Task: estimate the r2SCAN+rVV10 result for the lanthanum tin phosphide La4SnP2 [I-42d].
Answer: La 5d PDOS per atom integrated over occupied states 2.1, La 4f PDOS per atom integrated over occupied states 0.2, barycentre of the filled part of the La 4f band referenced to the Fermi energy -1.72 eV, Sn 5s PDOS per atom integrated over occupied states 1.3, barycentre of the filled part of the Sn 5s band referenced to the Fermi energy -7.08 eV and Sn 5p PDOS per atom integrated over occupied states 2.9

Task: estimate the r²SCAN result for the strontium zirconium nitride SrZr3N4 [P63/mmc].
Answer: Zr 4d PDOS per atom integrated over occupied states 2.3, barycentre of the filled part of the Zr 4d band referenced to the Fermi energy -4.29 eV, N 2p PDOS per atom integrated over occupied states 4.3 and barycentre of the filled part of the N 2p band referenced to the Fermi energy -4.44 eV

Task: estimate the r²SCAN result for YbCu2 [Imma].
Answer: imaginary part of the interband dielectric function at 0.5 eV 91, imaginary part of the interband dielectric function at 0.75 eV 74, imaginary part of the interband dielectric function at 1 eV 41, imaginary part of the interband dielectric function at 1.25 eV 29, imaginary part of the interband dielectric function at 1.5 eV 24 and imaginary part of the interband dielectric function at 2 eV 16

Task: estimate the r2SCAN+U result for Mg2NiSbO6 [P21/m].
Answer: spin splitting between the valence band edges 0.23 eV and onset of opposite-spin states above the bottom of the conduction band 2.04 eV

Task: estimate the r²SCAN result for intermetallic Co2InGa [P4/mmm].
Answer: D(E_F) 0.43 per eV per atom

Task: estimate the r²SCAN result for intermetallic SrLa3Au2 [Pmc21].
Answer: La 5d PDOS per atom integrated over occupied states 2.4, barycentre of the filled part of the La 5d band referenced to the Fermi energy -1.46 eV, La 4f PDOS per atom integrated over occupied states 0.1, barycentre of the filled part of the La 4f band referenced to the Fermi energy -1.61 eV, Au 5d PDOS per atom integrated over occupied states 9.5 and barycentre of the filled part of the Au 5d band referenced to the Fermi energy -4.86 eV

Q: What does r²SCAN give for Zr5AlSn3 [P63/mcm]?
A: The nearest-neighbour Zr–Al distance is 2.77 angstrom, the nearest-neighbour spacing d(Zr–Zr) is 2.95 angstrom and the nearest-neighbour Zr–Sn distance is 2.99 angstrom.

Task: estimate the r2SCAN+rVV10 result for the 121Sb Mössbauer spectrum of CoSb2S2O4F12 [P-1].
Answer: Sb Mössbauer isomer shift with respect to InSb 9.79 mm/s, nuclear quadrupole coupling constant of antimony 3.33 mm/s, V_zz(Sb) -7.59 ×10²¹ V/m² and η of the EFG at Sb 0.38

Task: estimate the r2SCAN+rVV10 result for the cesium potassium thallium bromide Cs4KTl3Br8 [R-3m].
Answer: valence-band hole effective mass within the ab plane 2.3 m0 and c-axis hole mass m_h,c 2.8 m0

Task: estimate the r²SCAN result for intermetallic Ni2RuIr [Cm].
Answer: ⟨q_Bader⟩(Ni) 0.13 e, ⟨q_Bader⟩(Ru) 0.10 e and ⟨q_Bader⟩(Ir) -0.36 e

Task: estimate the r2SCAN+rVV10 result for SmSI [R-3m].
Answer: Sm 5d PDOS per atom integrated over occupied states 1.8, S 3p PDOS per atom integrated over occupied states 4.7, VBM-referenced center of mass of the occupied S 3p partial DOS -2.05 eV, I 5p PDOS per atom integrated over occupied states 5.3 and VBM-referenced center of mass of the occupied I 5p partial DOS -1.66 eV

Q: What does r²SCAN give for the yttrium gold aluminum silicide YAu2Al4Si [P4/nmm]?
A: The density of states at the Fermi level with spin-orbit coupling is 0.17 per eV per atom.

Q: What does r²SCAN give for the lanthanum copper germanide La2CuGe [P21/m]?
A: The V_zz(Cu) is 7.67 ×10²¹ V/m², the η of the EFG at Cu is 0.08, the unsigned quadrupole coupling constant (QCC) of Cu is 40.8 MHz, the max. NQR freq. (Cu) is 20.4 MHz, the V_zz(Ge) is 2.23 ×10²¹ V/m² and the η of the EFG at Ge is 0.36.

Task: estimate the r²SCAN result for Ca5Rh2Sb [I4/mcm].
Answer: mean Bader atomic volume of calcium 16.5 Å³, mean Bader atomic volume of rhodium 37.8 Å³ and mean Bader atomic volume of antimony 57.5 Å³

Task: estimate the HSE06 result for Li2Cd3(SeO3)4 [P-1].
Answer: computed direct band gap 5.23 eV and computed band gap in the presence of spin-orbit coupling 5.03 eV
Experiment gives it a band gap of 4.88 eV (powder, UV-vis diffuse reflectance).

Task: estimate the r2SCAN+rVV10 result for the lanthanum yttrium arsenide LaY2As3 [P-3m1].
Answer: La-5d N(E_F) per eV per La atom 0.078, La-4f N(E_F) per eV per La atom 0.020, Y-4d N(E_F) per eV per Y atom 0.063, As-4s N(E_F) per eV per As atom 0.00 and As-4p N(E_F) per eV per As atom 0.065

Q: What does r²SCAN give for intermetallic V3NiIr2 [Cmmm]?
A: The CIE 1976 lightness is 84, the colour parameter a* is -1, the colour coordinate b* is 0.00 and the CIE 1976 a,b chroma is 1.

Task: estimate the r²SCAN result for the barium ruthenium oxide Ba2Ru7O18 [P-1].
Answer: bulk modulus 134 GPa

Q: What does r²SCAN give for Ca2GeB2O7 [P-421m]?
A: The K/G is 1.72, the P-wave velocity V_P is 8.26 km/s, the v_t is 4.72 km/s, the mean sound velocity v_m is 5.25 km/s, the Debye temperature θ_D is 713 K and the amorphous limit of the lattice thermal conductivity is 2.1 W/(m·K).

Task: estimate the r2SCAN+U result for K2Pu3O6 [C2/m].
Answer: magnetization M 1.3 μB per atom

Task: estimate the r²SCAN result for the magnesium rhodium phosphide Mg2Rh3P [R-3m].
Answer: ΔE_f -0.7 eV atom⁻¹

Task: estimate the r²SCAN result for Ni5Pt2 [C2/m].
Answer: bulk modulus 224 GPa

Task: estimate the r2SCAN+rVV10 result for Ga3AsTe3 [Cm].
Answer: modulus of rigidity 27.0 GPa, E 67.0 GPa, Poisson's ratio ν 0.24, density ρ 5.59 g/cm³, bulk modulus 42.7 GPa and universal elastic anisotropy (A_U) 0.73

Task: estimate the r²SCAN result for intermetallic V2RuIr [Cmcm].
Answer: V 3d PDOS per atom integrated over occupied states 3.8, barycentre of the filled part of the V 3d band referenced to the Fermi energy -2.35 eV, Ru 4d PDOS per atom integrated over occupied states 7.3, barycentre of the filled part of the Ru 4d band referenced to the Fermi energy -2.85 eV, Ir 5d PDOS per atom integrated over occupied states 7.9 and barycentre of the filled part of the Ir 5d band referenced to the Fermi energy -3.67 eV